compound & space group & system & observed & theory & remark & result \\
\hline
InBi & F-43m & (110) surface, 9.7 Å film & - & PBE & - & electron affinity χ 4.0 eV \\
rhombohedral LiH & R-3m & Mg_{Li}, doped at 1 in 27, biaxially strained by -2.4% in the (111) plane & - & PBEsol & - & a 2.747 Å; ⟨d⟩ from the doped site to its 6 NNs 1.948 Å; ΔV/V (per-atom volumes) 0.485 % \\
trigonal Si3Ge2Sn & P3m1 & (11-20) surface plane, 6.0 Å film with H-terminated surfaces & - & r2SCAN & - & IP 4.9 eV \\
Nb3SnSe2S6 & - & 2D sheet & - & PBEsol & - & work function φ 5.3 eV \\
orthorhombic CdAl2S2O2 & Imma & - & - & MACE-MPA-0 (machine-learned potential) & doubtful: the cell and its end members may not have kept one structure & excess enthalpy over a mechanical mixture of Fd-3m CdAl2O4 and Fd-3m CdAl2S4 157.5 meV per atom \\
orthorhombic IrPt2 & Immm & - & - & PBE & - & a 2.801 Å; unit-cell parameter b 3.916 Å; cell length c 8.334 Å; mass per unit volume 21.16 g/cm3; average nearest-neighbour interatomic distance 2.757 Å; minimum atomic pair distance r_min 2.750 Å \\
trigonal HfZrTiN3 & P3m1 & O_{N} (next to 3 Hf and 3 Zr), 1/12 substitution & - & rSCAN & doubtful: it includes the strain energy of another functional's geometry & ΔE_sub -1.2 eV \\
TaNbC2 & P-6m2 & W substituting for Nb, 1 in 9 & - & LDA & - & near-Fermi-level density of states (DOS, window half-width ≈ 0.4 eV) 0.701 states/eV per atom \\
rhombohedral CoNiSi4 & R-3m & (11-20) surface plane, 7.6 Å slab & - & PBE & - & surface formation energy 1.5 J m-2 \\
rutile SnO2 & - & (110) surface plane, 10.2 Å slab & bulk SnO2 (tetragonal, P42/mnm): band gap 3.6 eV & PBE+D3(BJ) & - & computed smallest direct gap 0.649 eV \\
CdZn2S3 & I-4m2 & - & - & Stillinger-Weber (force field) & - & cell volume per atom 21 Å³/atom \\
orthorhombic Ti2N2O & Cmc2_1 & N_{i}[0], 30-atom supercell & - & LDA & - & total spin magnetic moment of the cell 1 μ_B; largest single-site spin moment (m_max) 0.206 μ_B \\
trigonal Al3As2Sb & P3m1 & (11-20) surface plane, 4.1 Å slab & - & PBEsol & - & electron affinity χ 3.8 eV \\
anhydrite (CaSO4) & Cmcm & (100) surface, 7.0 Å film & - & HSE06@PBE & - & computed Eg 7.5 eV \\
orthorhombic NbPS & Immm & (001) surface plane, 6.0 Å slab & - & PBE & - & surface formation energy 1.3 J m-2 \\
monoclinic Al4PAsSb2 & Cm & (010) surface plane, 4.1 Å slab & - & HSE06 & - & computed Eg 2.5 eV \\
rhombohedral CdSnP2 & R3m & - & CdSnP2 (I-42d): formation enthalpy -89.8 kJ/mol & PBE & - & ΔEf 0.0 eV/atom \\
tetragonal RuAl2 & I4/mmm & (110) surface plane, 4.5 Å slab & - & PBEsol & doubtful: it includes the strain energy of another functional's geometry & surface formation energy 2.0 J m-2 \\
4H-PbI2 & - & - & volume 41.84 Å³/atom (diffraction) & PBE+D3(BJ) & - & cell volume per atom 42 Å³/atom \\
trigonal In3Ga2AlAs6 & P3m1 & Te_{As} (site 6 of 6), 1/18 substitution & - & PBEsol & doubtful & ΔE_sub 0.6 eV \\
trigonal RhAsI & P3m1 & - & - & PBE+D3(BJ) & - & K0 58 GPa \\
FeTe2 & - & slab model of the (010) surface, ~9 Å thick & - & LDA & - & near-Fermi-level density of states (DOS, window half-width ≈ 0.2 eV) 1.028 states/eV per atom; spin polarization near the Fermi level -45.45 %; largest single-site spin moment (m_max) 1.571 μ_B \\
NiPt & R-3m & (11-20) surface, 9.4 Å film & - & MEAM (force field) & - & surface formation energy 2.1 J m-2 \\
α-quartz GeO2 & - & (0001) surface plane, 5.7 Å slab & - & PET-OMAD-S (machine-learned potential) & - & surface formation energy 1.7 J m-2 \\